First-principles data

| formula | symmetry | system | measured | functional | remark | result |
|---|---|---|---|---|---|---|
| FeGa3 | P42/mnm | interstitial Be | - | DFT-r2SCAN | - | volume change on inserting one Be atom 9.0 Å^3; M_tot(host cell + one Be atom) − M_tot(host cell) 1.94 μB |
| Ba3MnNb2O9 | P-3m1 | - | saturation moment per atom 0.3267 μB (polycrystal, in a saturating field, 1.5 K, dc magnetization up to 35 T) | r²SCAN+U | - | net magnetization 0.00 Bohr magnetons per atom |
| MgGa2SiN4 | I-42m | point defect N_{i} | - | r²SCAN, against HSE06's band edges | - | position of the defect's donor level below E_CBM 2.32 eV; acceptor charge transition level referenced to the VBM 3.10 eV; deepest defect transition level, from the nearer of the VBM and CBM 1.87 eV |
| InSbS3 | Pnma | - | - | an optimally tuned hybrid with spin-orbit coupling | - | calculated band gap 2.24 eV |
| HfMn4P2 | P4_2/mnm | - | - | DFT-r2SCAN | - | bulk modulus B0 129 GPa |
| Ca16PtSi7O32 | P1 | - | - | DFT-r2SCAN | - | bulk modulus B0 94 GPa |
| Fe3Ni12Ge | P4/mmm | - | - | DFT-r2SCAN | - | calculated band gap 0.00 eV |
| CuAlTeSe | I2_12_12_1 | - | - | derived from HSE06, and from the study of doping limits (r²SCAN, against HSE06's band edges) | - | Fermi energy range ΔEF between the two doping limits 1.12 eV |
| MnP-type NiSi | - | point defect Cl_{i} | - | DFT-r2SCAN | - | volume change on inserting one Cl atom 29.6 Å^3; M_tot(host cell + one Cl atom) − M_tot(host cell) 0.00 μB |
| Pd13Hg3 | Amm2 | - | - | DFT-r2SCAN | - | shear modulus μ 41 GPa; Young's modulus of elasticity 112 GPa |
| zinc-blende InAs | F-43m | point defect Si_{In} | - | a hydrogen-like model (on r²SCAN+rVV10's band mass) | a hydrogen-like estimate | depth of the defect donor level from the conduction band edge (HSE06 hybrid functional) 0.00 eV; deepest defect transition level measured from the nearer of the VBM and CBM (HSE06) 0.00 eV |
| Sr3W2O9 | C2/c | - | - | DFT-r2SCAN | - | mean atomic volume 12.9 Å³ per atom |
| Nb2MoO8 | P1 | point defect Y_{Nb} | - | r²SCAN, against HSE06's band edges | - | position of the defect's donor level below E_CBM 1.46 eV; acceptor charge transition level referenced to the VBM 1.83 eV; deepest defect transition level, from the nearer of the VBM and CBM 1.46 eV; defect luminescence band maximum 0.54 eV; classical capture barrier 0.05 eV |
| DyMgAg (11-21) surface | P-62m | - | - | RPBE | - | DFT-RPBE adsorption energy Ead of molecularly adsorbed N2 -1.12 eV |
| Y7AlCr8Te8O48 | P-1 | - | - | r²SCAN+U | - | bulk modulus B0 164 GPa |
| dugganite-type Pb3Zn3V2TeO14 | - | - | - | DFT-r2SCAN | - | bulk modulus B0 64 GPa |